crystal	symmetry	system	method	remark	result	experiment
Fe2Se3	No. 148	on the lattice of Fe2S3	DFT (LDA)	-	mean density of states in a window of roughly ±0.2 eV centred on E_F 0.842 states/eV per atom	-
Ca2IrPdZn	No. 44	-	optPBE-vdW	doubtful: it includes the strain energy of another functional's geometry	heat of formation -0.61 eV/atom	-
C28H26N4S4	P-1	at 1.5 GPa	ωB97X	-	calculated minimum direct band gap 4.590 eV	-
Ni5Ag4	No. 139	-	OFR2	doubtful: it includes the strain energy of another functional's geometry	heat of formation 0.25 eV/atom	-
Rh6PtCu	C2/m	-	DFT-PBEsol	-	softest optical mode frequency at q = 0 (negative if unstable) 128.0 cm⁻¹	-
CsRbPtCl4Br2	No. 119	-	DFT-r2SCAN	-	atomic volume 30.8 Å3/atom	-
Pt2Cu3Ga2	No. 160	-	PET-OMAD-S (machine-learned potential)	without LO-TO splitting	maximum zone-center phonon frequency (no LO-TO splitting) 233 cm⁻¹	-
Pd3In2Sn3	No. 166	-	DFT (LDA)	-	mean density of states in a window of roughly ±0.2 eV centred on E_F 0.377 states/eV per atom	-
Cu2ZnZrSe3Te	No. 8	-	DFT-PBEsol	-	atomic volume 21.9 Å3/atom	-
C14H10N2	No. 14	at 0.5 GPa	r2SCAN+D4	-	atomic volume 8.7 Å3/atom	C14H10N2 (P21/c) at ambient pressure: volume = 9.51 Å³/atom (296 K, diffraction)
Si3Ge5	No. 215	-	B3LYP	-	calculated band gap E_g 1.45 eV	-
CoNi3Al2	No. 47	spins parallel	DFT-r2SCAN	-	maximum local spin moment 1.872 μ_B	-
Ta3Pd	Cmcm	-	DFT-PBEsol	-	ρ 16.00 g/cm³; mean nearest-neighbour (NN) spacing 2.734 Å; lattice constant a 6.166 Å; b 9.420 Å; unit-cell parameter c 4.642 Å; average of the 14 shortest interatomic distances from the Pd site 3.014 Å	-
Ca3Ga2O6	No. 167	-	DFT-HSE06	-	calculated minimum direct band gap 3.908 eV	-
Ta2Fe3Al	No. 123	-	PET-OMat-S (machine-learned potential)	-	softest optical mode frequency at q = 0 (negative if unstable) 80.54 cm⁻¹	-
NiAg4	Immm	-	r2SCAN+rVV10	-	heat of formation 0.17 eV/atom	-
SrPtCl6	No. 166	-	DD-RSH-CAM	-	calculated band gap E_g 3.76 eV	-
ScNb3C2P2	No. 156	-	HSE12s+SOC	-	mean density of states in a window of roughly ±0.2 eV centred on E_F 0.194 states/eV per atom	-
Tl2PdF3Cl	No. 38	-	SevenNet-0 (machine-learned potential)	-	heat of formation -1.37 eV/atom	-
SrPbGe2O6	No. 225	+0.75% uniaxial strain along [111]	SCAN0	-	calculated band gap E_g 2.31 eV	-
Rb4Te3Se	Pm	+3% biaxial strain in the (001) plane, other dimensions held	DFT-PBEsol	-	calculated minimum direct band gap 1.027 eV	-
Ti2CoZn	P4/mmm	-	rMS-RPBEl	-	heat of formation -0.27 eV/atom	-
In8P7As	No. 42	-	DFT-HSE06	-	calculated minimum direct band gap 1.237 eV	-
CoMnF6	No. 148	-	CHGNet 0.3.0 (machine-learned potential)	without LO-TO splitting	maximum zone-center phonon frequency (no LO-TO splitting) 476 cm⁻¹	-